Computed values

- (110)-oriented cubic NbTiCaSrO6 surface (space group F-43m, No. 216): r2SCAN E_vac − E_F 2.81 eV
- (21-3)-oriented monoclinic AlAg3Mg surface (space group P21/c, No. 14): r2SCAN E_vac − E_F 4.22 eV
- (0001)-oriented rhombohedral WBSe surface (space group R-3m, No. 166): r²SCAN+rVV10 E_vac − E_F 4.15 eV
- (103)-oriented tetragonal Cu2YSb2 surface (space group P4/nmm, No. 129): r²SCAN+rVV10 E_vac − E_F 4.35 eV
- (010)-oriented orthorhombic RhPd2Te2 surface (space group Ibam, No. 72): r²SCAN+rVV10 E_vac − E_F 4.51 eV
- (121)-oriented perovskite IrSrO3 surface: r2SCAN E_vac − E_F 4.81 eV [measured: IrSrO3 (orthorhombic perovskite, Pnma): work function 5.3 eV (film, XPS secondary electron cut-off)]
- (11-20)-oriented rhombohedral In3Sr4Li surface (space group R-3m, No. 166): r²SCAN+rVV10 E_vac − E_F 3.09 eV
- (101)-oriented tetragonal Al5Ni2Nb surface (space group I4/mmm, No. 139), NM calculation: r²SCAN+rVV10 E_vac − E_F 4.57 eV
- Fe6CoGe (space group R-3m), (01-18) surface: r2SCAN E_vac − E_F 4.74 eV
- ScPd4Al3 (space group R-3m), (11-20) surface: r2SCAN E_vac − E_F 4.36 eV
- (110)-oriented tetragonal Nb2Ti2BaO6 surface (space group P4/mmm, No. 123): r2SCAN E_vac − E_F 3.10 eV
- (211)-oriented cubic yttrium hexaboride surface (space group Pm-3m, No. 221): r2SCAN E_vac − E_F 4.42 eV [measured: YB6 (Pm-3m): work function 2.2 eV (apparent (Richardson) work function, thermionic emission)]